Computed values

Measurements on unstrained CsCdBr3 (P63mc) find a volume of 34.87 Å³/atom (293 K, diffraction). According to PET-OMAD-S (machine-learned potential), CsCdBr3 (P63/mmc) (+0.5% uniaxial strain along [0001]) has a cell volume per atom of 34 Å^3/atom. At the PET-OMat-S+D3(BJ) (machine-learned potential) level, ordered Mg0.25Zn0.75O (P3m1, #156) ((0001)-plane biaxial strain: -2.4%) shows an E_strain of 9.460 meV/atom and an average in-plane stress (tensile positive) of -5.287 GPa. According to DFT-LDA, an isolated sheet of W3S5Te has a computed direct band gap of 1.910 eV. According to PET-MAD-S 1.6 (machine-learned potential), intermetallic AuAg9In2 (Cmmm, #65) (under uniaxial strain of -0.8% in the [100] direction) has a cell volume per atom of 18 Å^3/atom. According to PBE+D3(BJ), TaW3S7Se (P3m1) (-1.5% biaxial strain in the (0001) plane) has an out-of-plane strain normal to (0001) of 0.447 %. Measurements on AgBiS2 (alloy, Fm-3m) find a band gap of 0.98 eV (295 K, UV-Vis-NIR absorption). According to PBEsol+D3(BJ), silver bismuth disulfide (AgBiS2) (R-3m, #166) (initial structure: P-3m1) has a computed bandgap of 0.3 eV. According to DFT (PBEsol), YScAlN3 (Imm2) has a lowest q = 0 optical phonon frequency ν_opt (minus sign if imaginary) of -218.9 1/cm. At the DFT-LDA level, FeZnO2 (P4mm) (remark: doubtful) shows a ΔE_f of -1.1 eV/atom. At the PET-MAD-S 1.6 (machine-learned potential) level, LuCdGe (P63mc) (remark: without LO-TO splitting) shows a highest Γ-point phonon frequency of 181 1/cm. According to GFN1-xTB (tight binding), ordered Sn0.25Si0.75 (Fmm2, #42) (lattice fixed to that of GeSi3) has a B_0 of 105 GPa. At the r2SCAN meta-GGA level, Fe3SeO6 (R3) shows a D_calc of 5.106 g cm⁻³, an average distance from each atom to its closest neighbor of 1.881 Å, an a of 5.252 Å, a cell length c of 13.99 Å and an average of the 3 shortest interatomic distances from the Se site of 1.830 Å. As measured, unstrained Fe0.5Ni0.5 (alloy, Fm-3m) has an ordered moment of 2.6 μB (for Fe, neutron diffraction and magnetometry). According to DFT (PBE), intermetallic NiFe (P4mm, #99) ((001)-plane biaxial strain: -1%) has an electronic DOS in a window of about ±0.2 eV centered on the Fermi energy of 0.745 states/eV per atom, a spin polarization around the Fermi energy of -42.31 %, a largest local magnetic moment (spin contribution) of 2.629 μB, an E_strain of 1.913 meV/atom and an average in-plane stress (tensile positive) of -2.481 GPa. At the DFT (PBEsol) level, intermetallic RuCo (Cm, #8) shows an electronic DOS in a window of about ±0.2 eV centered on the Fermi energy of 1.287 states/eV per atom, a spin polarization around the Fermi energy of 0.00 % and a largest local magnetic moment (spin contribution) of 0.651 μB. In the lab, AlP (zincblende, F-43m) shows a density of 2.424 g/cm³ (calculated from crystal structure). According to DFT (PBEsol), NiAs-type aluminium phosphide (P63/mmc, #194) has a D_calc of 3.027 g cm⁻³, an average distance from each atom to its closest neighbor of 2.514 Å, an a of 3.571 Å, a cell length c of 5.759 Å and a minimum nearest-neighbour distance for Al of 2.514 Å. According to PET-OMat-S (machine-learned potential), Mg6AuSb (magnesium gold antimonide) (Amm2, #38) (remark: without LO-TO splitting) has a highest Γ-point phonon frequency of 278 1/cm. According to r2SCAN meta-GGA, ZrSi2O6 (C222, #21) (remark: doubtful: it includes the strain energy of another functional's geometry) has a ΔE_f of -3.2 eV/atom.